{"formula": "SnSi3", "sg": "R3m", "xc": "GGA-PBEsol", "ρ [g/cm³]": 3.613, "mean NN distance [Å]": 2.410, "unit cell dimension a [Å]": 4.033, "lattice constant c [Å]": 19.87, "average Sn-site bond length (4 nearest neighbors) [Å]": 2.544}
{"formula": "PdNi3Si4", "sg": "Pm, #6", "xc": "GGA-PBEsol", "ρ [g/cm³]": 6.546, "mean NN distance [Å]": 2.297, "unit cell dimension a [Å]": 5.241, "b-axis length [Å]": 3.359, "lattice constant c [Å]": 5.689, "conventional unit-cell parameter β [°]": 90.28}
{"formula": "YTiSi", "sg": "P4/nmm, #129", "xc": "GGA-PBE", "ρ [g/cm³]": 4.427, "mean NN distance [Å]": 2.791, "unit cell dimension a [Å]": 4.037, "lattice constant c [Å]": 7.590, "average Y-site bond length (9 nearest neighbors) [Å]": 3.141, "observed": "a = 4.029 Å (powder X-ray diffraction)"}
{"formula": "Sb (elemental antimony)", "sg": "P6_3/mmc, #194", "xc": "r²SCAN", "remark": "doubtful", "ρ [g/cm³]": 7.471, "observed": "Sb (α, R-3m): density = 6684 kg/m³ (293 K)"}
{"formula": "cubic barium metatitanate", "case": "ε_[001] = +2%, uniaxial", "xc": "GGA-PBE", "ρ [g/cm³]": 5.872, "mean NN distance [Å]": 2.179, "smallest first-neighbour distance of oxygen [Å]": 2.003, "longest O bond length in the first coordination shell [Å]": 2.054, "average strain perpendicular to the loading direction [%]": -0.504, "observed": "unstrained BaTiO3 (cubic, Pm-3m): density = 6.02 g/cm³"}
{"formula": "FeNiGe2O6", "sg": "R-3, #148", "xc": "GGA-PBE", "remark": "not the ground state", "ρ [g/cm³]": 5.243, "mean NN distance [Å]": 1.928, "unit cell dimension a [Å]": 5.056, "average Ge-site bond length (3 nearest neighbors) [Å]": 1.880}
{"formula": "LuYAl2O6", "sg": "R32, #155", "case": "(10-10) in-plane biaxial strain of +1%", "xc": "GGA-PBEsol", "remark": "doubtful: the cells may differ in a second way, such as a distortion that only some of them made, so their differences needn't come from the stated change", "ρ [g/cm³]": 6.820, "mean NN distance [Å]": 1.949, "smallest first-neighbour distance of aluminum [Å]": 1.870, "longest Al bond length in the first coordination shell [Å]": 1.913, "strain perpendicular to the (10-10) plane [%]": -0.859}
{"formula": "Pd6GeSi2", "sg": "P-62m", "xc": "GGA-PBE", "ρ [g/cm³]": 9.561, "mean NN distance [Å]": 2.498, "unit cell dimension a [Å]": 6.612, "lattice constant c [Å]": 3.520, "Pd-site bond distance averaged over the first neighbor shell [Å]": 2.751}
{"formula": "TaNbP2", "sg": "P1, #1", "xc": "GGA-PBE", "ρ [g/cm³]": 8.742, "mean NN distance [Å]": 2.538, "unit cell dimension a [Å]": 4.724, "b-axis length [Å]": 6.185, "lattice constant c [Å]": 7.467}
{"formula": "CaB6 (calcium boride)", "sg": "Pm-3m, #221", "xc": "GGA-PBE", "ρ [g/cm³]": 2.447, "mean NN distance [Å]": 1.869, "unit cell dimension a [Å]": 4.145, "average Ca-site bond length (24 nearest neighbors) [Å]": 3.048, "observed": "density = 2460 kg/m³ (CaB6 type), a = 4.148 Å (CaB6 type, X-ray diffraction)"}
{"formula": "ZrVPt2Si2", "sg": "Pmn2_1, #31", "case": "collinear AFM, moments changing sign from one (001) plane to the next", "xc": "GGA-PBE", "ρ [g/cm³]": 10.51, "mean NN distance [Å]": 2.507}
{"formula": "B2 ruthenium monoaluminide", "sg": "Pm-3m, #221", "case": "ε_[001] = -2.4%, uniaxial", "xc": "GGA-PBE", "ρ [g/cm³]": 7.919, "mean NN distance [Å]": 2.594, "smallest first-neighbour distance of ruthenium [Å]": 2.594, "longest Ru bond length in the first coordination shell [Å]": 2.594, "average strain perpendicular to the loading direction [%]": 0.779, "observed": "unstrained RuAl (CsCl type (B2), Pm-3m): density = 7.87 g/cm³ (theoretical density)"}
{"formula": "Co2NiPt", "sg": "I4/mmm, #139", "xc": "GGA-PBEsol", "ρ [g/cm³]": 13.20, "mean NN distance [Å]": 2.529, "unit cell dimension a [Å]": 3.576, "lattice constant c [Å]": 7.311, "average Pt-site bond length (12 nearest neighbors) [Å]": 2.548}
{"formula": "hexagonal close-packed elemental rubidium", "xc": "GGA-PBE", "ρ [g/cm³]": 1.556, "mean NN distance [Å]": 5.015, "unit cell dimension a [Å]": 5.015, "lattice constant c [Å]": 8.373, "average Rb-site bond length (12 nearest neighbors) [Å]": 5.053, "observed": "Rb (Im-3m): density = 1.532 g/cm³ (at STP)"}
{"formula": "B2 AuZn", "xc": "GGA-PBEsol", "ρ [g/cm³]": 14.23, "mean NN distance [Å]": 2.709, "unit cell dimension a [Å]": 3.129, "average Au-site bond length (8 nearest neighbors) [Å]": 2.709, "observed": "a = 3.152 Å (CsCl type (B2))"}
{"formula": "Pb3HfNb2O9", "sg": "Cmmm", "xc": "r²SCAN", "ρ [g/cm³]": 9.213, "mean NN distance [Å]": 2.194, "unit cell dimension a [Å]": 5.773, "b-axis length [Å]": 17.30, "lattice constant c [Å]": 4.079, "average Nb-site bond length (6 nearest neighbors) [Å]": 2.030}